Compound & Space group & Theory & Remark & Enthalpy of formation [eV per atom] & observed \\
\hline
Cd1 S4 Sc2 & Fd$\bar{3}$m & B3LYP & - & -1.85 & - \\
Sr2Bi2O5 & Pnma & BEEF-vdW & - & -2.03 & - \\
cubic TlMnCl$_{3}$ & - & revPBE & - & -1.07 & - \\
Al4 Ba1 Se7 & Pc & optB88-vdW & - & -1.19 & - \\
CsCl-type RhGa & - & vdW-DF3-opt2 & - & -0.64 & formation enthalpy -146 kJ/mol (give or take 0.024, by direct synthesis calorimetry) \\
B2 TiCo & Pm$\bar{3}$m & PET-OMat (a learned potential that was trained on PBE), at its own relaxed structure and not DFT's & - & -0.40 & formation enthalpy -82.6 kJ/mol, or -0.428 eV/atom (298 K, direct synthesis calorimetry) \\
Nb4 O15 Sr5 & P$\bar{3}$c1 & r2SCANh & - & -3.22 & - \\
Cs2 Hg3 I8 & Cm & r2SCAN+rVV10 & - & -0.80 & - \\
Ca1 I2 & P$\bar{3}$m1 & DFT-PBEsol & - & -1.63 & formation enthalpy -535.9 kJ/mol, or -1.851 eV/atom (298 K) \\
B2 CoAl & Pm$\bar{3}$m & revPBE & - & -0.57 & formation enthalpy -26.4 kcal/mol, or -0.572 eV/atom (CsCl type) \\
D019 YAl$_{3}$ & - & vdW-DF3-opt2 & - & -0.47 & formation enthalpy -185.6 kJ/mol (Calvet calorimetry) \\
Ag1 I3 O9 Pd1 & P$\bar{1}$ & hybrid DFT (HSE06) & it relaxed far from the starting structure & -0.24 & - \\